Calculated properties

ordered Cd$_{0.25}$Zn$_{0.75}$S (Pm) by DFT-PBEsol → calculated minimum direct band gap 1.683 eV [observed: Cd0.25Zn0.75S (alloy, P63mc): band gap = 3.2 eV (film, optical absorption)]
ordered WGe$_{0.6}$Si$_{1.4}$ (Fmm2) by MACE-MPA-0 (machine-learned potential) → shear modulus (VRH average) 172.6 GPa, Young's modulus (Voigt–Reuss–Hill average) 423.9 GPa, VRH Poisson's ratio 0.228, longitudinal sound velocity v$_l$ (polycrystalline) 6.817 km/s, S-wave velocity of the polycrystalline material 4.047 km/s, Debye temperature (elastic) 553.5 K